compound  space group  case  method  result  experiment
CsPt2S3  R-3m  -  GGA-PBE  theoretical bandgap energy 1.28 eV  -
CuLuS2  Cm  -  HSE  theoretical lowest direct bandgap 2.60 eV  -
NaO6TaW  I4/mmm  -  r²SCAN  volume per atom 12.9 Å3/atom  -
cubic perovskite CsF3Mg  -  -  r²SCAN  D_calc 4.82 g/cm3; E_compound − E_competing phases 48 meV atom⁻¹; cohesive energy per atom 4.46 eV per atom  -
IrKO3  Cmcm  -  HSE  theoretical lowest direct bandgap 0.84 eV  -
B4RhTa4  C2/m  -  GGA-PBE  D_calc 13.71 g/cm3; E_compound − E_competing phases 37 meV atom⁻¹; cohesive energy per atom 7.77 eV per atom; density of states at the Fermi level 0.30 per eV per atom  -
β-Ag2Te  P21/c  temperature: 300, doping: 20  r²SCAN  theoretical bandgap including spin-orbit coupling (negative if the bands overlap) 0.26 eV  -
elpasolite Cl6Cs2LiY  Fm-3m  -  GGA-PBE  volume per atom 29.9 Å3/atom  volume = 28.82 Å³/atom (diffraction)
Al3FeO6  Cm  -  r2SCAN+U  highest magnetic moment on any atom 3.98 μ_B; magnetisation μ_0M 0.00 T; energetic preference for ferromagnetism over the lowest-lying alternative ordering -9 meV per magnetic atom  -
BiKMg  P4/nmm  -  HSE  theoretical lowest direct bandgap 1.05 eV  band gap = 0.02 eV (single crystal, 5.2 K, scanning tunnelling spectroscopy)
Cr5F18Li3Mo  P321  -  r2SCAN+U  D_calc 3.80 g/cm3  -
HfMn3Rh4  P4/mmm  -  r²SCAN  formation energy per atom -0.66 eV per atom  -